DFT results

BiS2 (C2/m) / GW (G₀W₀@r2SCAN) / calculated band gap: 1.71 eV [experiment: optical gap = 1.1 eV (at an unstated temperature, by UV-Vis-NIR spectroscopy)]
CsZnAuS₂ (Cmme) / r2SCAN+rVV10 / CBM effective mass: 0.49 m₀
AgIO₂F₂ (Cmcm) / r2SCAN+rVV10 / E_form: -0.92 eV/atom
NaLiCeS₃ (P2₁/m) / DFT-HSE06 / calculated Eg (direct): 2.23 eV / calculated energy gap including spin-orbit interaction: 1.99 eV
Ca₂Pd₅Ga₄ (Fmmm) / DFT-r2SCAN / intensity reflection coefficient at 450 nm: 52 % / intensity reflection coefficient at 550 nm: 61 % / intensity reflection coefficient at 633 nm: 63 % / intensity reflection coefficient at 650 nm: 63 %
Rb₄LiZn₃F₁₂ (Im-3m) / DFT-r2SCAN / magnetization M: 0.05 μB per atom
CeCrGe3 (P63/mmc) / DFT-r2SCAN / density ρ: 7.09 g/cm³
Ba₃Ta₂O₈ (R-3m) / DFT-r2SCAN / EFG tensor eigenvalue Vzz for Ta: -1.38 ×10²¹ V/m² / asymmetry parameter η of the Ta EFG tensor: 0.00 / Ta quadrupolar coupling constant CQ (absolute value): 106 MHz / position of the highest-frequency peak in the tantalum NQR spectrum: 22.7 MHz